DFT results

Crystal  Symmetry  measured  Method  Calculated band gap [eV]
beta-PbO  Pbcm  band gap 2.5 eV (orthorhombic beta)  HSE06 hybrid DFT  3.0